Computed values

DD-r2SCANH with spin-orbit coupling predicts that Ca3CdSe4 (space group I4/mmm) has a computed bandgap of 2.41 eV.
G0W0 with spin-orbit coupling predicts that Sr2HfSiO6 (space group Fm-3m) has a computed bandgap of 6.77 eV.
HSE06 gives WO3 (space group Pbcm) a computed bandgap of 2.70 eV. Experimentally, WO3 (P21/c) has a band gap of 2.6 eV (bulk).
r2SCAN+rVV10 gives Ba3SrC6 (space group Cm) a computed bandgap of 0.71 eV.
HSE06 predicts that BaCaZnGa2SnO8 (space group Pc) has a computed bandgap of 3.94 eV.
DD-RSH-CAM gives BeAl2SiO6 (space group Pnma) a computed bandgap of 10.00 eV.
HSE06 gives BaBPO5 (space group P3221) a computed bandgap of 7.62 eV.
HSE06 predicts that Y2MgBe2Si2O10 (space group P2_1) has a computed bandgap of 6.12 eV.
HSE06 with spin-orbit coupling gives Bi2MgTe4 (space group R-3m) a computed bandgap of 0.12 eV.
r2SCAN predicts that Ba3Nb9O14Br (space group P4mm) has a computed bandgap of 0.00 eV.
HSE06 predicts that Cs2SrNi4Ge4 (space group I4/mmm) has a computed bandgap of 0.00 eV.
HSE06 gives Ca3B2P4 (space group C2/c) a computed bandgap of 1.24 eV.
HSE06 predicts that post-titanite CaGe2O5 has a computed bandgap of 4.89 eV.
HSE06+D3 gives NaLiCdGeS4 (space group Pc) a computed bandgap of 3.37 eV.
r2SCAN+U+rVV10 gives Ca5Ni2O9 (space group P321) a computed bandgap of 1.78 eV.
GW (G₀W₀@r2SCAN) predicts that Cs2Cd3Te4 (space group Ibam) (start: r²SCAN) has a computed bandgap of 2.97 eV. When it is measured, the band gap is 2.45 eV (direct).
HSE06 gives ThMo2O8 (space group P4/mcc) a computed bandgap of 4.97 eV.
HSE06 predicts that SrMnSiO5 (space group C2/c) has a computed bandgap of 2.96 eV.
HSE06 predicts that BaAc2Al2TiO9 (space group Cmmm) has a computed bandgap of 4.03 eV.
r2SCAN gives tetradymite-type Bi2TeSe2 a computed bandgap of 1.16 eV. Measurements on Bi2TeSe2 (alloy, R-3m) find a band gap of 0.25 eV (ARPES at 10-80 K).
r2SCAN gives Zr25Te48 (space group P-31m) a computed bandgap of 0.00 eV.
HSE06 gives KBiO3 (space group R-3c) a computed bandgap of 2.67 eV. In experiments on KBiO3 (phase not stated), the band gap is 2.04 eV.
G0W0 with spin-orbit coupling gives Zn3BeTe4 (space group I-42m) a computed bandgap of 2.82 eV.
r2SCAN predicts that Ca2MgTaO5F (space group Pc) has a computed bandgap of 5.13 eV.
r2SCAN predicts that Ni3In2Si3O12 (space group Pnma) has a computed bandgap of 2.95 eV.
HSE06 gives BeNi7Se15S (space group Cm) a computed bandgap of 1.31 eV.
HSE06 predicts that CaSc7V7O28(SO4) (space group I222) has a computed bandgap of 4.37 eV.
r2SCAN+rVV10 predicts that BaTa2Se4 (space group Pbcn) has a computed bandgap of 0.57 eV.
DD-r2SCANH with spin-orbit coupling predicts that Zn9B2N8 (space group P213) has a computed bandgap of 1.86 eV.
DD-r2SCANH gives LiCoC4O4 (space group P-43m) a computed bandgap of 7.55 eV.
r2SCAN predicts that cubic ZrO2 (space group Fm-3m) has a computed bandgap of 3.88 eV. Experimentally, ZrO2 (Fm-3m) has a band gap of 5.8 eV (cubic fluorite, indirect).
HSE06 predicts that KBa7Bi3Te3 (space group R3) has a computed bandgap of 1.59 eV.